Formula & Symmetry & Case & experiment & Theory & Remark & Result \\
\hline
tetragonal BiO2 & I41/amd & - & - & DFT (r2SCAN) & - & density 7.590 g/cc; mean distance to the closest neighbouring atom 2.219 Å; a 4.250 Å; c lattice constant 11.68 Å; smallest separation between any bismuth atom and another atom 2.219 Å \\
monoclinic NiPd2PtSi4 & Pm & at 3 gigapascals & - & DFT (PBE) & - & cell volume per atom 14 Å³/atom \\
orthorhombic Pb2STe & Pmm2 & +1.5% equibiaxial strain in (100) & - & DFT (PBE) & - & directional harmonic mean hole mass ⟨1/mh*⟩⁻¹ 0.138 mₑ \\
rhombohedral NbNaO3 & R3m & ε_[0001] = +0.8%, uniaxial & unstrained NbNaO3 (Pbcm): volume = 11.92 Å³/atom (diffraction) & MACE-MPA-0+D3(BJ) (machine-learned potential) & - & cell volume per atom 13 Å³/atom \\
trigonal Zn5MgO6 & P3m1 & (0001) plane strained biaxially by +2%, remaining dimensions unchanged & - & HSE06@PBE & - & calculated E_gap 2.7 eV \\
trigonal GeSSe & P3m1 & ε_[1-100] = +0.5%, uniaxial & - & DFT (LDA) & - & cell volume per atom 20 Å³/atom \\
orthorhombic Hg3SSeTe & Imm2 & - & - & LAK & doubtful: it includes the strain energy of another functional's geometry & formation energy per atom 0.2 eV/atom \\
trigonal Ga2InPAs2 & P3m1 & - & - & MACE-MPA-0 (machine-learned potential) & - & cell volume per atom 25 Å³/atom \\
kalsilite (AlKSiO4) & P63 & +2% equibiaxial strain in (0001) & - & DFT (PBEsol) & without LO-TO splitting & top zone-centre optical mode 1103 cm^-1 \\
Sr2InVO6 & Fm-3m & - & - & mBJ & doubtful & average electron effective mass 3.44 mₑ \\
trigonal Ni2Ir3RuSi3 & P3m1 & ε_[0001] = -1%, uniaxial & - & PET-OMAD-S (machine-learned potential) & - & cell volume per atom 14 Å³/atom \\
monoclinic GaIn4AsSb4 & Cm & - & - & MACE-MPA-0 (machine-learned potential) & - & lowest zone-centre optic mode frequency (negative when imaginary) 41.05 cm^-1 \\
TaTiGe2 & Immm & - & - & MACE-MPA-0 (machine-learned potential) & - & compression modulus 174 GPa \\
monoclinic CoPtMn2 & C2/m & at 7.5 gigapascals & - & WC & - & calculated E_gap 0.0 eV \\
tetragonal PbSrSi2O6 & P4/mmm & - & - & DFT (PBE) & - & cell volume per atom 10 Å³/atom \\
tetragonal AlLaCaO4 & I4mm & - & - & DFT (LDA) & - & calculated minimum vertical band gap 3.341 eV \\
rhombohedral CdSnTe2 & R-3m & under +1.12% shear between [0001] and [11-20] & - & RPBE & - & calculated E_gap 0.0 eV \\
rhombohedral LaCeH4 & R-3m & - & - & DFT (PBEsol) & - & formation energy per atom -0.6 eV/atom \\
cubic CoHfSi & F-43m & - & - & PET-OMat-S (machine-learned potential) & - & lowest zone-centre optic mode frequency (negative when imaginary) 199.9 cm^-1 \\
orthorhombic Al2InP2As & Imm2 & - & - & DFT (PBEsol) & - & cell volume per atom 23 Å³/atom \\
CuAlCr4S8 & F-43m & - & - & MACE-MPA-0 (machine-learned potential) & - & cell volume per atom 18 Å³/atom \\
cubic Zr3N4 & Fd-3m & - & - & DFT (PBE) & - & average electron effective mass 0.26 mₑ \\
trigonal Mo3W2HfN6 & P-3m1 & - & - & PET-OMat-S (machine-learned potential) & - & cell volume per atom 10 Å³/atom \\
alpha-GeTe & - & -0.8% equibiaxial strain in (11-20) & unstrained GeTe (distorted rock salt, R3m): band gap = 0.6 eV & HSE06@PBE & - & calculated E_gap 0.5 eV \\